Within DFT-PBEsol, a substitutional Se impurity at the F site (SeF) in KAuF4 [I4/mcm, no. 140] (1 in 16) (remark: doubtful: it includes the strain energy of another functional's geometry) is found to have a substitution energy of 3.56 eV.

Within DFT-PBE, Cd3SSeTe (010) [Imm2, no. 44] (4.4 Å film) is found to have a mean NN distance of 2.577 Å, a slab thickness d between the centres of the outermost atoms of 4.262 Å and a minimum nearest-neighbour distance of 2.465 Å.

Within PET-OMAD-S (machine-learned potential), a neutral vacancy on the Nb sublattice (VNb) in a sheet of NbWS4 (36-atom cell, from the pure elements) is found to have a formation energy E_f of 7.29 eV.

Hg3Se2Te [Imm2, no. 44] was studied in DFT-PBE, where its E_form equals -0.18 eV/atom.

IrCu (11-20) [R-3m, no. 166] (6.7 Å film) was studied in DFT-r2SCAN, where its γ_surf equals 2.46 J/m2.

Within DFT-r2SCAN, TaAs [I41md, no. 109] is found to have an a-axis length of 3.443 Å, a unit-cell edge length c of 11.74 Å, a ρ of 12.21 g/cm3, a mean NN distance of 2.612 Å and a minimum nearest-neighbour distance of 2.612 Å. As measured, it has a = 3.433, c = 11.633 Å (tetragonal I4_1md, 80 K, synchrotron powder XRD).

A sheet of WMoTe4 [Cm] (1 layer) was studied in rev-vdW-DF2, where its calculated direct gap Eg,dir equals 1.157 eV.

Within MACE-MPA-0 (machine-learned potential), LaBa2TaO6 (010) [C2/m, no. 12] (12.1 Å film) is found to have a γ_surf of 1.05 J/m2.